Computed values

Na2ScCrO4 (space group P2/m), neutral O-site vacancy (6-fold site), 32-site supercell by DD-r2SCANH -> calculated widest band gap in the vicinity of the Fermi level 3.048 eV, calculated gap between the highest occupied and lowest unoccupied levels 3.048 eV, net spin magnetic moment per cell 12 μ_B, largest local spin magnetic moment μ_spin 3.442 μ_B
MgCu2SiS4 (space group Pmn2_1), Mo on the Mg site, 1-in-4 replacement by DFT-HSE06 -> calculated widest band gap in the vicinity of the Fermi level 1.391 eV, calculated gap between the highest occupied and lowest unoccupied levels 1.391 eV, net spin magnetic moment per cell 2 μ_B, largest local spin magnetic moment μ_spin 1.345 μ_B; vs measured: undoped MgCu2SiS4 (Pmn21): band gap = 3.2 eV (powder, UV/Vis/NIR diffuse reflectance)